InO3Sc (#155) was studied in SevenNet-0 (machine-learned potential) (remark: without LO-TO splitting), where its highest zone-center phonon frequency equals 586 cm⁻¹.
CGe2O6 (#21) was studied in MACE-MPA-0+D3(BJ) (machine-learned potential) (remark: without LO-TO splitting), where its highest zone-center phonon frequency equals 1081 cm⁻¹.
ordered InP0.75As0.25 (#38) was studied in DFT-r2SCAN (remark: without LO-TO splitting), where its highest zone-center phonon frequency equals 322 cm⁻¹.
AlB2-type B2Mo was studied in MACE-MPA-0 (machine-learned potential) (remark: without LO-TO splitting), where its highest zone-center phonon frequency equals 768 cm⁻¹.
zinc blende CSn was studied in DFT-PBE (remark: without LO-TO splitting), where its highest zone-center phonon frequency equals 539 cm⁻¹.
Measurements on MgO3Ti (R-3) find a highest zone-centre phonon of 714 cm⁻¹ (powder, 293 K, Raman spectroscopy). MgO3Ti (#160) was studied in rigid-ion Morse (force field) (remark: without LO-TO splitting), where its highest zone-center phonon frequency equals 788 cm⁻¹.
Cd3S2Se2Sn (#156) was studied in DFT-PBE (remark: without LO-TO splitting), where its highest zone-center phonon frequency equals 254 cm⁻¹.
Measurements on unstrained CaF2 (fluorite, Fm-3m) find a highest zone-centre phonon of 320 cm⁻¹ (Raman spectroscopy). Within DFT-r2SCAN, alpha-CaF2 (ε_[110] = -0.75%, uniaxial) (remark: without LO-TO splitting) is found to have a highest zone-center phonon frequency of 331 cm⁻¹.
Within PBE+D3(BJ), Se2Ta (#194) ((0001) biaxial strain, ε = +0.75%) (remark: without LO-TO splitting) is found to have a highest zone-center phonon frequency of 260 cm⁻¹.
Within PET-MAD-S 1.6 (machine-learned potential), AlB2Ti3 (#194) (remark: without LO-TO splitting) is found to have a highest zone-center phonon frequency of 597 cm⁻¹.
Within MACE-MPA-0 (machine-learned potential), N2SiZn (#166) (remark: without LO-TO splitting) is found to have a highest zone-center phonon frequency of 665 cm⁻¹.
SnWO5 (Pmc21) was studied in DFT-PBEsol (remark: without LO-TO splitting), where its highest zone-center phonon frequency equals 1017 cm⁻¹.
Measurements on SiSe2 (bulk chain structure of edge-sharing tetrahedra, Ibam) find a highest zone-centre phonon of 515 cm⁻¹ (Raman). SiSe2 (I-42d) was studied in DFT-PBE (remark: without LO-TO splitting), where its highest zone-center phonon frequency equals 430 cm⁻¹.
Within GFN1-xTB (tight binding), ordered Sn0.125Si0.375Ge0.5 (#215) ((001) plane strained biaxially by +2%, remaining dimensions unchanged) (remark: without LO-TO splitting) is found to have a highest zone-center phonon frequency of 306 cm⁻¹.
ordered CdSe0.5Te0.5 (#156) was studied in Stillinger-Weber (force field) (remark: without LO-TO splitting), where its highest zone-center phonon frequency equals 242 cm⁻¹.
B2Nb (#191) (in the ZrB2 lattice) was studied in DFT-PBEsol (remark: without LO-TO splitting), where its highest zone-center phonon frequency equals 721 cm⁻¹.
In experiments on SZn (F-43m), the highest zone-centre phonon is 277 cm⁻¹ (Raman scattering at room temperature). SZn (#156) was studied in DFT-r2SCAN (remark: without LO-TO splitting), where its highest zone-center phonon frequency equals 342 cm⁻¹.
Li8O6Pb (#148) was studied in DFT-PBEsol (remark: without LO-TO splitting), where its highest zone-center phonon frequency equals 610 cm⁻¹.
HfTi3C4 (C2/m) was studied in GFN1-xTB (tight binding) (remark: without LO-TO splitting), where its highest zone-center phonon frequency equals 634 cm⁻¹.
Within DFT-PBEsol, AgNa5Te3 (#189) (remark: without LO-TO splitting) is found to have a highest zone-center phonon frequency of 198 cm⁻¹.
GaBNAs (P-6m2) (+2% uniaxial strain along [11-20]) was studied in PBE+D3(BJ) (remark: without LO-TO splitting), where its highest zone-center phonon frequency equals 897 cm⁻¹.
Experimentally, unstrained As2GeZn (I-42d) has a highest zone-centre phonon of 276 cm⁻¹ (room-temperature micro-Raman). chalcopyrite As2GeZn (ε_[001] = +1%, uniaxial) was studied in PET-OMat-S (machine-learned potential) (remark: without LO-TO splitting), where its highest zone-center phonon frequency equals 256 cm⁻¹.
IPSn (#8) was studied in PET-MAD-S 1.6+D3(BJ) (machine-learned potential) (remark: without LO-TO splitting), where its highest zone-center phonon frequency equals 325 cm⁻¹.
Within WC, ordered Mg0.5Zn0.5O (#160) ((0001) plane strained biaxially by +1.5%, remaining dimensions unchanged) (remark: without LO-TO splitting) is found to have a highest zone-center phonon frequency of 532 cm⁻¹.